Simulation summary

When Eu2O2Se (space group No. 164) (-1% uniaxial strain parallel to [11-20]) is calculated with GGA-PBEsol, the net magnetization is 2.40 μB per atom. Experiment gives PtFe3 (Pm-3m) an ordered moment of 2.7 μB (Cu3Au type, for Fe, 4.2 K, atomically ordered). We ran HSE on L12 PtFe3 and found that its maximum spin magnetic moment on a single atom is 3.321 μB. We ran HSE on CrRh (space group No. 123) and found that its formation energy per atom is 0.52 eV per atom. When ZnPbBi2 (space group I-42d) is calculated with HSE, the electronic DOS in a window of about ±0.2 eV centered on the Fermi energy is 0.102 states/eV per atom. When Cd2Zn3S2Se3 (space group No. 160) (+2% (11-20) biaxial strain) is calculated with PET-OMAD-S (machine-learned potential), the softest optical mode frequency at q = 0 (negative if unstable) is 31.35 cm⁻¹. We ran GGA-PBEsol on MgBeHg2Te4 (space group No. 121) and found that its Debye temperature from elastic constants is 174.1 K. We ran WC on RbAuSe2 (space group No. 127) and found that its hole conductivity effective mass (directional harmonic mean) is 4.211 m_e. We ran r2SCAN+SOC on SrAu2CuGe (space group No. 44) and found that its calculated E_g is 0.00 eV. When TiMoPtAl3 (space group No. 38) is calculated with HSE, the electronic DOS in a window of about ±0.2 eV centered on the Fermi energy is 0.197 states/eV per atom, the VRH shear modulus G is 85.31 GPa, the polycrystalline Young's modulus (Hill) is 219.2 GPa, the Hill-averaged Poisson ratio is 0.285, the longitudinal wave speed c_L in a polycrystal is 6.041 km/s and the polycrystalline shear wave velocity is 3.313 km/s. When Y3PdMg2 (space group No. 123) is calculated with TPSS, the electronic DOS in a window of about ±0.2 eV centered on the Fermi energy is 0.892 states/eV per atom. When Si4C3Ge (space group No. 215) is calculated with r²SCAN, the unit-cell parameter a is 4.660 Å, the ρ is 3.627 g/cm³, the average nearest-neighbor distance is 1.994 Å, the minimum first-shell distance around Ge is 2.195 Å and the d_max from Ge to its first coordination shell is 2.195 Å. We ran GGA-PBEsol on Y5Mg (space group No. 187) and found that its electronic DOS in a window of about ±0.2 eV centered on the Fermi energy is 1.657 states/eV per atom, its VRH shear modulus G is 20.21 GPa, its polycrystalline Young's modulus (Hill) is 51.86 GPa, its second-order elastic constant C11 is 64.20 GPa, its second-order elastic constant C12 is 25.20 GPa and its second-order elastic constant C13 is 26.51 GPa. When IrSi2 (space group No. 58) is calculated with HSE12s, the calculated E_g is 0.00 eV. We ran r²SCAN on half-Heusler ScPtSb (-3% equibiaxial strain in (110), other strain components zero) and found that its calculated smallest direct gap is 1.431 eV. When Cu2ZnPbO4 (space group No. 12) is calculated with PET-MAD-S 1.6 (machine-learned potential), the incompressibility is 121 GPa. We ran GGA-PBEsol on RuCuAl2 (space group No. 65) and found that its electrical resistivity at 300 K is 12.7 μΩ cm. When In4AlP5 (space group No. 44) is calculated with DFT-LDA, the hole conductivity effective mass (directional harmonic mean) is 0.200 m_e. We ran PBEsol+SOC on CuNi2Co (space group No. 123) and found that its net magnetization is 0.72 μB per atom. Experiment gives unstrained CsAuF6 (R-3) a highest zone-centre phonon of 640 cm⁻¹ (powder, infrared absorption). We ran GGA-PBEsol on cesium hexafluoroaurate (space group No. 166) (-0.5% (0001) biaxial strain) (remark: without LO-TO splitting) and found that its highest phonon wavenumber at q = 0 (without LO–TO splitting) is 616 cm⁻¹. We ran HSE on Zn3PI3 (space group No. 6) and found that its calculated smallest direct gap is 3.019 eV. We ran r²SCAN on CsRbLiSb (space group P21/m) and found that its formation energy per atom is -0.62 eV per atom. When CdPbS2 (space group R3m) is calculated with HSE, the ρ is 5.315 g/cm³, the average nearest-neighbor distance is 2.641 Å, the unit-cell parameter a is 4.209 Å, the unit-cell parameter c is 46.88 Å and the mean distance d_avg of the 4 nearest atoms from the Pb site is 2.858 Å. When Sr2CuI6 (space group No. 12) is calculated with PBEsol+SOC, the electronic DOS in a window of about ±0.2 eV centered on the Fermi energy is 0.680 states/eV per atom, the maximum spin magnetic moment on a single atom is 0.140 μB and the maximum absolute local orbital moment is 0.006 μB. When MoRh (space group No. 65) is calculated with HSEsol, the V/N is 14.0 Å³ per atom. We ran MS-B86bl on CsCl-type LiPd (space group Pm-3m) (+2% biaxial strain in the (111) plane) and found that its electronic DOS in a window of about ±0.2 eV centered on the Fermi energy is 0.379 states/eV per atom, its mean Fermi speed is 7.369 10⁵ m/s, its strain-induced change in total energy is 4.827 meV atom⁻¹ and its avg. in-plane stress (+ = tension) is 3.332 GPa. We ran GGA-PBEsol on VMoSiGe (space group Pmm2) and found that its formation energy per atom is -0.23 eV per atom. When ScAl3N4 (space group No. 38) (+1% (010) biaxial strain) is calculated with r²SCAN (remark: without LO-TO splitting), the highest phonon wavenumber at q = 0 (without LO–TO splitting) is 734 cm⁻¹. We ran GGA-PBEsol on CsRbV2N4 (space group No. 216) (-1% uniaxial strain parallel to [110]) and found that its softest optical mode frequency at q = 0 (negative if unstable) is -46.93 cm⁻¹. When alpha-MoCl3 (space group C2/m) is calculated with r²SCAN, the maximum spin magnetic moment on a single atom is 1.867 μB. We ran r²SCAN on Sr3CuAg2As3 (space group No. 155) (-3% equibiaxial strain in (10-10), other strain components zero) and found that its electronic DOS in a window of about ±0.2 eV centered on the Fermi energy is 0.133 states/eV per atom, its strain-induced change in total energy is 19.76 meV atom⁻¹ and its avg. in-plane stress (+ = tension) is -4.649 GPa. We ran MACE-MPA-0+D3(BJ) (machine-learned potential) on As2SSe2 (space group No. 166) and found that its incompressibility is 39 GPa. We ran DFT-LDA on AuSb (space group No. 63) (remark: doubtful: it relaxed to a cell whose proportions differ from the given one's by over 8%) and found that its V/N is 22.9 Å³ per atom.